Simulation summary

- AuIn2 (Fm-3m): DFT (PBEsol) (remark: without LO-TO splitting) highest zone-center phonon 122 cm⁻¹
- O6SnSr2Zr (I4/m), -1.6% uniaxial strain along [001]: DFT (PBEsol) energy relative to the unstrained cell 3.229 meV/atom, uniaxial stress, positive in tension -4.732 GPa
- K2AgCl3 (P-3m1): DFT (PBEsol) lowest optical phonon at the zone centre (negative if imaginary) 55.74 cm⁻¹, mean electronic relative permittivity 3.032, long-wavelength refractive index (mean over directions) 1.741, birefringence (extraordinary less ordinary index) -0.089
- Ni (Fm-3m): DFT (LDA) volume 10.0 Å³ per atom; vs measured: volume = 10.94 Å³/atom (diffraction)
- GeIn2O7Si (Cm): DFT (PBEsol) formation energy -1.99 eV per atom
- Ge2SSe, atomically thin sheet, -2.4% biaxial strain in its plane: HSE06@PBE calculated smallest direct gap 1.721 eV
- SrSi2-type BaSi2: DFT (PBEsol) lowest optical phonon at the zone centre (negative if imaginary) 54.50 cm⁻¹
- MoN2Ta (P4/mmm): DFT (PBEsol) (remark: doubtful) mean Fermi velocity 5.788 10⁵ m/s
- InSb-I: DFT (r2SCAN) (remark: doubtful: the gap is so narrow that the bands may be crossed or inverted) calculated band gap 0.02 eV; vs measured: band gap = 0.18 eV (sphalerite, at Γ)
- Mn3Pt (P6_3/mmc): WC density of states at the Fermi level 0.469 states/eV per atom
- MoW3 (P2/m), +0.75% uniaxial strain along [100]: DFT (PBEsol) volume 15.7 Å³ per atom
- Br6ScV (P-31m), +2% uniaxial strain along [1-100], other dimensions held: hybrid DFT (HSE06) magnetic moment 0.25 μB per atom
- AlB5P6 (P-62m): DFT (LDA) (remark: doubtful) density of states within about 0.4 eV of the Fermi level 0.064 states/eV per atom
- Ge3Se4Sn (C2/m): PET-OMAD-S (machine-learned potential) (remark: without LO-TO splitting) highest zone-center phonon 162 cm⁻¹
- HfO8Ti2V (Cmmm), +1.6% uniaxial strain along [100]: r2SCAN+rVV10 largest spin moment on one atom 0.963 μB
- BaO6SrTi2 (Amm2): hybrid DFT (HSE06) calculated smallest direct gap 3.725 eV; vs measured: BaO6SrTi2 (alloy, Pm-3m): smallest direct gap = 3.96 eV (film, optical transmittance)
- HfO8TiV2 (C222), -0.5% biaxial strain in the (010) plane: DFT (PBEsol) calculated band gap 0.00 eV
- delta-AuSn (P63/mmc), -4.5% biaxial strain in the (11-20) plane, other dimensions held: DFT (PBEsol) lowest optical phonon at the zone centre (negative if imaginary) 60.27 cm⁻¹
- S6Sn2Zr (P-3m1), on the lattice of Sn2PtS6: RPBE (remark: doubtful) hole mass (harmonic mean over directions) 0.546 m_e
- F8PbSnSr2 (P4mm): GLLB-SC electron effective mass 0.66 electron masses
- SrAl2ZrO6 (R32), at 8 GPa: DFT (PBEsol) (remark: doubtful) hole mass (harmonic mean over directions) 1.067 m_e
- N6Nb2TiZr3 (Pm): PET-OMAD-S (machine-learned potential) shear modulus (Hill average) 128.3 GPa, Young's modulus (Hill average) 329.7 GPa
- Al2BaO6Zr (P4/mmm): HSE06@PBE calculated smallest direct gap 4.081 eV
- MnGa2SiO6 (P-6m2): TPSS magnetic moment 0.45 μB per atom